First-principles data

2H-SnS2 was studied in PET-OMat-S+D3(BJ) (machine-learned potential), where its formation energy from the elements equals -0.5 eV/atom. In experiments on it, the formation enthalpy is -149.8 kJ/mol (berndtite, 298 K). Within GGA-PBEsol, monoclinic AlNbO4 (space group C2/m) is found to have a formation energy from the elements of -2.9 eV/atom. Within PET-OMAD-S (machine-learned potential), In2GaP2As (space group Cm) is found to have a formation energy from the elements of -0.2 eV/atom. Within GGA-PBE, Hf2SiGeO8 (space group Immm) is found to have a formation energy from the elements of -2.7 eV/atom. Within PET-OMAD-S (machine-learned potential), Pd4Se (space group P-42_1c) is found to have a formation energy from the elements of -0.2 eV/atom. Within GGA-PBEsol, Li2BaSrF6 (space group P4/mmm) is found to have a formation energy from the elements of -3.5 eV/atom. Within GGA-PBEsol, PtCu3 (space group P2/m) (remark: doubtful: it includes the strain energy of another functional's geometry) is found to have a formation energy from the elements of -0.1 eV/atom. Experimentally, PtCu3 (Pm-3m) has a formation enthalpy of -43.19 kJ/mol, or -0.1119 eV/atom (powder, direct synthesis calorimetry). Mg3Cd3TeS5 (space group P31m) was studied in PET-MAD-S 1.6+D3(BJ) (machine-learned potential), where its formation energy from the elements equals -1.2 eV/atom. Within GGA-PBE, Ba4I5Cl3 (space group Pm) (remark: doubtful: it includes the strain energy of another functional's geometry) is found to have a formation energy from the elements of -2.1 eV/atom. Within SevenNet-0 (machine-learned potential), BaPb2As2O8 (space group P1) is found to have a formation energy from the elements of -1.7 eV/atom. Within MACE-MPA-0 (machine-learned potential), BaSr2Sn3O9 (space group P-3m1) is found to have a formation energy from the elements of -2.3 eV/atom. Within PBEsol+D3(BJ), rock salt MgS (remark: doubtful: it includes the strain energy of another functional's geometry) is found to have a formation energy from the elements of -1.6 eV/atom. As measured, MgS (Fm-3m) has a formation enthalpy of -346 kJ/mol (rock salt). Within GGA-PBEsol, SrCdZnAs2 (space group P3m1) is found to have a formation energy from the elements of -0.6 eV/atom. Within GGA-PBE, RhCuAl4 (space group I422) is found to have a formation energy from the elements of -0.4 eV/atom. MoPBr (space group P63mc) was studied in r2SCAN+D3(BJ)-ATM, where its formation energy from the elements equals -0.3 eV/atom. Within LAK, Pb4TeSSe2 (space group I4/mmm) is found to have a formation energy from the elements of -0.6 eV/atom. Within PBE+D3(BJ), Sn3S4Se2 (space group Cm) is found to have a formation energy from the elements of -0.5 eV/atom. Nb4CN3 (space group Pm-3m) was studied in GGA-PBE, where its formation energy from the elements equals -0.9 eV/atom. Within revPBE, Al3GaSb4 (space group P-43m) is found to have a formation energy from the elements of -0.2 eV/atom. In3AlSb2P2 (space group Pmm2) was studied in MACE-MPA-0 (machine-learned potential), where its formation energy from the elements equals -0.2 eV/atom. Within DFT-LDA, InGaAlAs3 (space group Imm2) (remark: doubtful: it includes the strain energy of another functional's geometry) is found to have a formation energy from the elements of -0.3 eV/atom. Within MACE-MPA-0 (machine-learned potential), a two-dimensional structure of Sn2SiGeSe2S6 is found to have a formation energy from the elements of -0.3 eV/atom. SrPbLa4O8 (space group Amm2) was studied in GGA-PBE, where its formation energy from the elements equals -2.9 eV/atom. Within GGA-PBEsol, RhMnS4 (space group P2_1/c) is found to have a formation energy from the elements of -0.7 eV/atom. Hf2ZrAl (space group Pmm2) was studied in PET-OMat-S (machine-learned potential), where its formation energy from the elements equals -0.1 eV/atom. Within PW91, AgCuAu2Sn2 (space group Immm) (remark: doubtful: it includes the strain energy of another functional's geometry) is found to have a formation energy from the elements of 0.0 eV/atom. Cs4F2ICl (space group P4/m) was studied in GGA-PBEsol, where its formation energy from the elements equals -2.2 eV/atom. Within GGA-PBEsol, InGaO3 (space group Cm) is found to have a formation energy from the elements of -1.7 eV/atom. NaBiS2 (space group Fdd2) was studied in GGA-PBE (remark: doubtful: it includes the strain energy of another functional's geometry), where its formation energy from the elements equals -0.7 eV/atom. A two-dimensional structure of ε-InSe (1 layer) was studied in rSCAN (remark: doubtful: it includes the strain energy of another functional's geometry), where its formation energy from the elements equals -0.7 eV/atom. Within GGA-PBE, Mo4FeCoB4 (space group P4/m) is found to have a formation energy from the elements of -0.4 eV/atom. Within GGA-PBEsol, MgCd3Zn4O8 (space group P3m1) is found to have a formation energy from the elements of -1.4 eV/atom.